Simulation summary

- Sr5Ag4Al in No. 123: PBE N(E) within ~0.2 eV of EF 0.817 states/eV per atom
- Ti in No. 229, at a pressure of 5 GPa: PBEsol N(E) within ~0.2 eV of EF 2.018 states/eV per atom, average vF 3.274 10⁵ m/s
- LiMg2Pt in No. 225, +1% equibiaxial strain in (001), other strain components zero: PBE N(E) within ~0.2 eV of EF 0.378 states/eV per atom, average vF 8.052 10⁵ m/s, ΔE vs. the undeformed cell 1.575 meV/atom, mean biaxial stress (tension positive) 1.505 GPa
- Co3Ni3Cd2C2 in No. 99, ε_biax = +0.5% in the (110) plane: LDA N(E) within ~0.2 eV of EF 0.737 states/eV per atom, maximum spin magnetic moment on a single atom 0.001 μB
- WNbS4 in No. 187, ε_biax = +0.5% in the (0001) plane: PBE N(E) within ~0.2 eV of EF 0.420 states/eV per atom
- B2 CoGa in Pm-3m, -1.6% uniaxial strain along [111]: WC N(E) within ~0.2 eV of EF 0.622 states/eV per atom, average vF 2.528 10⁵ m/s
- FePdSi4 in No. 166, ε_biax = -0.75% in the (0001) plane: r2SCAN+rVV10 N(E) within ~0.2 eV of EF 0.288 states/eV per atom
- InBP2 in No. 160: PBE+D4 (remark: doubtful) N(E) within ~0.2 eV of EF 0.055 states/eV per atom
- BaSnCO in No. 156: PBE N(E) within ~0.2 eV of EF 0.024 states/eV per atom
- HfTaVN3 in P3m1: PBEsol N(E) within ~0.2 eV of EF 0.559 states/eV per atom
- SrCo2ZrO6 in No. 123, at a pressure of 3 GPa: PBEsol (remark: doubtful) N(E) within ~0.2 eV of EF 0.409 states/eV per atom
- ThZn2 in P6/mmm, +1.2% shear strain between [1-100] and [11-20]: PBEsol N(E) within ~0.2 eV of EF 0.995 states/eV per atom, ΔE vs. the undeformed cell 0.493 meV/atom, shear stress 0.647 GPa
- Co2PtCu4 in No. 160, ε_biax = -3.6% in the (0001) plane: PBEsol N(E) within ~0.2 eV of EF 0.736 states/eV per atom, spin polarisation near the Fermi level -55.61 %, maximum spin magnetic moment on a single atom 1.679 μB, ΔE vs. the undeformed cell 44.57 meV/atom, mean biaxial stress (tension positive) -17.96 GPa
- L10 PtMn: r2SCAN+rVV10 (remark: not the ground state) N(E) within ~0.2 eV of EF 0.233 states/eV per atom, average vF 9.326 10⁵ m/s, spin polarisation near the Fermi level 3.06 %, maximum spin magnetic moment on a single atom 4.101 μB; vs lab value: ordered moment = 4.3 μB (for Mn, neutron diffraction)
- CaF2-type PtAl2: MS2 N(E) within ~0.2 eV of EF 0.386 states/eV per atom, average vF 10.10 10⁵ m/s
- NiPtAl3 in No. 156: revPBE N(E) within ~0.2 eV of EF 0.206 states/eV per atom
- GeSiCSn in R3m, -1% uniaxial strain along [0001]: PBEsol N(E) within ~0.2 eV of EF 0.044 states/eV per atom, ΔE vs. the undeformed cell 1.244 meV/atom, uniaxial stress (tension positive) -2.149 GPa
- AlB2-type VB2: LDA N(E) within ~0.2 eV of EF 0.382 states/eV per atom, average vF 5.135 10⁵ m/s
- Cd2InPO2 in I4/mmm: PBEsol N(E) within ~0.2 eV of EF 0.113 states/eV per atom
- TiSnS4 in P2/m: LDA N(E) within ~0.2 eV of EF 0.191 states/eV per atom
- MgSc7 in P-6m2, +2.4% biaxial strain in the (0001) plane, other dimensions held: LDA N(E) within ~0.2 eV of EF 1.941 states/eV per atom, ΔE vs. the undeformed cell 10.69 meV/atom, mean biaxial stress (tension positive) 3.129 GPa
- Hf2ZrTi2N5 in No. 44: LDA N(E) within ~0.2 eV of EF 0.389 states/eV per atom
- MnCo in No. 221, ε_biax = +1.5% in the (111) plane: PBEsol N(E) within ~0.2 eV of EF 0.915 states/eV per atom, average vF 2.945 10⁵ m/s, spin polarisation near the Fermi level 81.16 %, maximum spin magnetic moment on a single atom 2.767 μB, ΔE vs. the undeformed cell 6.700 meV/atom, mean biaxial stress (tension positive) 6.541 GPa
- TaWN2 in No. 25, ε_biax = +1.5% in the (100) plane: PBE N(E) within ~0.2 eV of EF 0.417 states/eV per atom, average vF 4.805 10⁵ m/s, ΔE vs. the undeformed cell 10.01 meV/atom, mean biaxial stress (tension positive) 10.12 GPa
- SrPd2As2 in No. 139: LDA N(E) within ~0.2 eV of EF 0.397 states/eV per atom
- GeGa2Te4, freestanding sheet: r²SCAN (remark: doubtful) N(E) within ~0.2 eV of EF 0.183 states/eV per atom
- SbVS4 in P3m1: PBEsol N(E) within ~0.2 eV of EF 0.496 states/eV per atom, spin polarisation near the Fermi level 43.00 %, maximum spin magnetic moment on a single atom 1.435 μB
- HfSnS4 in No. 65: RPBE N(E) within ~0.2 eV of EF 0.064 states/eV per atom
- AuSn8Sb in No. 21, -2.4% equibiaxial strain in (001), other strain components zero: r²SCAN (remark: doubtful: the k-mesh, or the interpolation on it, may be too coarse) N(E) within ~0.2 eV of EF 0.472 states/eV per atom
- PtPdMn2 in No. 99: PBE (remark: not the ground state) N(E) within ~0.2 eV of EF 1.166 states/eV per atom, average vF 2.478 10⁵ m/s, spin polarisation near the Fermi level 40.77 %, maximum spin magnetic moment on a single atom 3.060 μB, intraband plasma frequency ωp (isotropic average) 4.586 eV, intraband plasma energy for polarisation parallel to the basal plane 4.711 eV; vs lab value: PtPdMn2 (alloy, P4/mmm): ordered moment = 4.09 μB (for Mn, 296 K, neutron powder diffraction)
- ordered Sn2.5Ge0.5C2 in No. 44: PBEsol+D3(BJ) (remark: doubtful: the k-mesh, or the interpolation on it, may be too coarse) N(E) within ~0.2 eV of EF 0.068 states/eV per atom
- 3R-AgCrO2: PBE N(E) within ~0.2 eV of EF 0.593 states/eV per atom, average vF 1.683 10⁵ m/s, spin polarisation near the Fermi level 84.98 %, maximum spin magnetic moment on a single atom 1.925 μB